First-principles data

When CuOI (space group Pna2_1) is calculated with rVV10, the volume is 25.3 Å^3/atom.
When CsKTeSe (space group P3m1) (under uniaxial strain of -1.2% in the [11-20] direction) is calculated with DFT (PBEsol), the volume is 41.8 Å^3/atom.
We ran HSE06+D3 on WS2 (space group P-6m2) (pressure: 4.5 GPa) and found that its volume is 17.9 Å^3/atom. In the lab, WS2 (R3m) at ambient pressure shows a volume of 17.74 Å³/atom (diffraction).
We ran DFT (r2SCAN) on Si5S6 (space group C2/m) (under uniaxial strain of -1.6% in the [100] direction) and found that its volume is 17.8 Å^3/atom.
We ran DFT (r2SCAN) on Ta3Nb4Co6 (space group R-3m) and found that its volume is 14.1 Å^3/atom.
We ran DFT (r2SCAN) on scheelite-type LuVO4 (space group I41/a) (+2% uniaxial strain along [110]) and found that its volume is 11.5 Å^3/atom. In the lab, unstrained LuVO4 (I41/amd) shows a volume of 12.80 Å³/atom (298 K, diffraction).
When Li2MoF6 (space group P312) (-1% biaxial strain parallel to (0001)) is calculated with OFR2, the volume is 10.9 Å^3/atom. Measurements on unstrained Li2MoF6 (P42/mnm) find a volume of 11.21 Å³/atom (diffraction).
We ran PET-OMat-S+D3(BJ) (machine-learned potential) on C4H5NO4S (space group P-1) (+3% biaxial strain parallel to (001)) and found that its volume is 10.5 Å^3/atom. Experiment gives unstrained C4H5NO4S (P-1) a volume of 10.29 Å³/atom (150 K, diffraction).